crystal  symmetry  case  method  remark  theoretical energy gap [eV]  experimental value
SnTa  -  (001) film, thickness ≈ 11 Å, Pb substituted for the outermost Sn  HSE  -  0.00  -
zinc-blende ZnPo  -  (110) surface plane, 6.7 Å thick layer  HSE  -  1.70  -
Ir2Ti2Ca  I4/mmm, no. 139  -  HSEsol+SOC  -  0.00  -
InTi4SiC2  P-6m2, no. 187  (11-20) surface plane, 4.6 Å thick layer  vdW-DF2  -  0.00  -
Al2InNAs2  Cm, no. 8  (010) surface plane, 7.5 Å thick layer  HSE  -  1.82  -
Ni7PdFe4  P-1, no. 2  (001) surface plane, 12.3 Å thick layer  HSE  -  0.00  -
NaHF2  Pnnm  (001) surface, 5.2 Å film  GW (G0W0@r2SCAN)  doubtful  11.61  -
PtHf6Se2  P-62m, no. 189  (10-10) surface plane, 12.8 Å thick layer  HISS  -  0.00  -
Au6PdCo2  C2/m, no. 12  -  HISS  -  0.00  -
SnRb2Br2Cl4  I4/mmm, no. 139  -  GGA-PBEsol  -  1.85  -
AlNi6Ti5  Immm, no. 71  -  OFR2  -  0.00  -
VLiSi2O6 clinopyroxene  C2/c, no. 15  -  GGA-PBEsol  -  0.00  -
SbSeCl  P63mc, no. 186  sheet, thickness of 3 layers  r2SCAN+D3(BJ)  doubtful: the gap is so narrow that the bands may be crossed or inverted  0.11  -
CePd2In8  C2/m  -  HSE12s  -  0.00  -
B20 nickel monosilicide  P213, no. 198  (001) surface plane, 6.7 Å thick layer  BLYP  -  0.00  bulk NiSi (Pnma): band gap = 0 eV (a metal, no gap)
CaPtAs  P-6m2  (11-20) surface, 4.2 Å film  r2SCAN+SOC  -  0.00  bulk CaPtAs (I41md): band gap = 0 eV (a metal, no gap)
MnNb2Si2  P4/mbm, no. 127  -  HSE  not the ground state  0.00  -
MoTi4N4  I4/m, no. 87  -  HISS  -  0.00  -
TcCs2Br6  Fm-3m, no. 225  (111) surface plane, 12.1 Å thick layer  LDA  -  0.00  -
AlTa4Si  I422, no. 97  (100) surface plane, 12.4 Å thick layer  HSE  -  0.00  -
tetragonal Al3PdCe  -  (100) surface plane, 6.4 Å thick layer  HSE  -  0.00  bulk Al3PdCe (alloy, I4mm): band gap = 0 eV (metallic, no gap)
Sn2InAg3  Cmcm, no. 63  (010) surface plane, 12.8 Å thick layer  HSE  -  0.00  -
Pt2YGe  P63/mmc, no. 194  -  HSE  -  0.00  -
GaPtCoMn  -  (110) film, thickness ≈ 8 Å, Ir substituted for the outermost Co  HSE  -  0.00  -